MgGeCS (space group Pmm2)
functional: PBEsol
volume per atom: 16.7 Å3/atom

Ga2Al3As4Sb (space group R3m)
functional: PET-MAD-S 1.6 (machine-learned potential)
volume per atom: 24.0 Å3/atom

gamma-CuBr (space group F-43m)
functional: PBEsol
volume per atom: 21.8 Å3/atom
experiment: volume = 23.03 Å³/atom (diffraction)

Al3GaP4 (space group P-43m)
functional: PBE
volume per atom: 21.0 Å3/atom

orthorhombic LaGaO3 (space group Pnma)
functional: PBEsol
volume per atom: 11.8 Å3/atom
experiment: volume = 11.74 Å³/atom (diffraction)

TiSn2S6 (space group C2/m)
functional: LDA
volume per atom: 20.3 Å3/atom

B6As (space group R-3m)
functional: PET-OMat-S (machine-learned potential)
volume per atom: 9.3 Å3/atom

NaInO2 (space group R-3m)
functional: PET-OMat-S (machine-learned potential)
volume per atom: 12.9 Å3/atom